First-principles data

formula, space group, system, theory, remark, result, experimental value
Cu2InGaO4, Pnnm, +2% biaxial strain in the (100) plane, BLYP, -, "energy relative to the unstrained cell 7.955 meV/atom; mean in-plane stress, positive in tension 4.584 GPa", -
matlockite (PbFCl), -, "-3% equibiaxial strain in (100), other strain components zero", PET-OMAD-S (machine-learned potential), -, "energy relative to the unstrained cell 14.51 meV/atom; mean in-plane stress, positive in tension -4.230 GPa", -
PbSnHf2O6, P4/mmm, -, DFT (PBEsol), without LO-TO splitting, highest zone-center phonon 783 cm⁻¹, -
KNbO3, P4mm, +1.6% uniaxial strain along [100], HSE06 hybrid DFT, -, calculated band gap 2.85 eV, -
PtNi₅, P2/m, -, MEAM (force field), without LO-TO splitting, highest zone-center phonon 289 cm⁻¹, -
nickel fluoride, -, ultrathin sheet, HSE06 hybrid DFT, -, electron affinity 3.71 eV, -
Pb3S2Se, P-3m1, -, DFT (PBEsol), -, volume 26.5 Å³ per atom, -
K₃NbO₈, I4̄2m, lattice fixed to that of Rb₃NbO₈, DFT-LDA, -, electron effective mass 2.17 electron masses, -
Zn₂SnSiO₆, R3, (0001)-plane biaxial strain: +0.8%, DFT (PBEsol), -, calculated band gap 2.18 eV, -
HfZrNbN₃, P3m1, -, PET-OMAD-S (machine-learned potential), -, shear modulus (Hill average) 140.5 GPa; Young's modulus (Hill average) 357.1 GPa; elastic constant C11 427.8 GPa; elastic constant C12 142.3 GPa; elastic constant C13 202.6 GPa; elastic constant C33 384.7 GPa, -
La₂NiTiO₆, P4/mmm, -, DFT (PBEsol), doubtful, largest spin moment on one atom 0.485 μB, "La2NiTiO6 (P21/c): ordered moment 2.05 μB (for Ni, 1.5 K, neutron powder diffraction)"
GaScBAs₃, P6₃mc, -, PBE+D3(BJ), -, formation energy -0.06 eV per atom, -
B2 RhAl, Pm-3m, -, DFT (PBE), doubtful, mean Fermi velocity 5.059 10⁵ m/s, -
akimotoite (magnesium metasilicate), R3̄, (0001)-plane biaxial strain: -2%, rigid-ion Morse (force field), -, volume 9.0 Å³ per atom, unstrained MgSiO3 (R-3): volume 8.75 Å³/atom (diffraction)
LuCo₄P₄, P4₂/nmc, -, DFT (PBE), -, volume 12.8 Å³ per atom, -
moncheite (platinum ditelluride), -, at p = 4.5 GPa, PBE+D3(BJ), -, calculated band gap 0.00 eV, "PtTe2 (layered 1T, P-3m1): band gap 0.5 eV (monolayer, scanning tunneling spectroscopy)"
NiPt₃Si₄, Pm, -, DFT (PBE), -, shortest distance from Ni to its first shell of neighbours 2.364 Å; longest distance from Ni to its first shell of neighbours 2.879 Å, -
PbSnPAs, R3m, -, PET-MAD-S 1.6+D3(BJ) (machine-learned potential), -, lowest optical phonon at the zone centre (negative if imaginary) 35.67 cm⁻¹, -
TiMoSe2Te2, Pm, at 1.5 GPa, DFT-LDA, -, volume 21.9 Å³ per atom, -
GdLiAl3, I4mm, on the lattice of GdCuAl3, DFT (PBEsol), -, calculated band gap 0.00 eV, -
WMoS₃Se, Cm, applied [001]–[010] shear of +2.25%, PBE0@PBE, -, calculated band gap 2.11 eV, -
AlBN₂, Pmc2₁, "+3% [100] uniaxial strain, lateral dimensions fixed", GW (G0W0 from PBE), -, calculated band gap 5.78 eV, -
C15 Laves phase BaRh₂, -, -, r2SCAN meta-GGA, -, Poisson's ratio (Hill average) 0.362; longitudinal speed of sound in a polycrystal 3.981 km/s; transverse speed of sound in a polycrystal 1.850 km/s; elastic Debye temperature 225.9 K, "Debye temperature 178 K (calorimetric, T³ term of the low-temperature heat capacity)"
CdSnO2, P4mm, at 3 GPa, HSE06@PBE, -, calculated smallest direct gap 1.648 eV, -
BiTaBr₈, P2/m, -, optB88-vdW, doubtful, electron effective mass 0.58 electron masses, -
HfSnO₄, P2/c, -, SevenNet-l3i5+D3(BJ) (machine-learned potential), -, volume 14.0 Å³ per atom, -
MoNi2Al, Fm-3m, -, r2SCAN meta-GGA, -, density of states within about 0.2 eV of the Fermi level 0.750 states/eV per atom; mean Fermi velocity 3.472 10⁵ m/s; shear modulus (Hill average) 51.52 GPa; Young's modulus (Hill average) 143.2 GPa; elastic constant C11 235.5 GPa; elastic constant C12 205.4 GPa, -
CoPdNiSi6, Imm2, +1.6% uniaxial strain along [010], WC, -, calculated band gap 0.00 eV, -
In2AlAs3, P3m1, -, PET-OMAD-S (machine-learned potential), -, elastic constant C44 23.54 GPa; Poisson's ratio (Hill average) 0.293; Vickers hardness (empirical estimate) 4.119 GPa; longitudinal speed of sound in a polycrystal 4.300 km/s; transverse speed of sound in a polycrystal 2.325 km/s; elastic Debye temperature 259.5 K, -
CuGaO2, R3m, -, rev-vdW-DF2, -, volume 12.2 Å³ per atom, CuGaO2 (R-3m): volume 11.32 Å³/atom (diffraction)
cadmium tin arsenide, P4̄m2, -, MACE-MPA-0 (machine-learned potential), -, shear modulus (Hill average) 12.39 GPa; Young's modulus (Hill average) 34.13 GPa; energy relative to the I-42d structure 21.31 meV/atom; Poisson's ratio (Hill average) 0.377; longitudinal speed of sound in a polycrystal 3.428 km/s; transverse speed of sound in a polycrystal 1.522 km/s, "CdSnAs2 (I-42d): Young's modulus 75.3 GPa, transverse speed of sound 2.06 km/s"
CaY₂SnS₆, P6̄m2, -, PET-OMat-S (machine-learned potential), -, elastic constant C44 26.95 GPa, -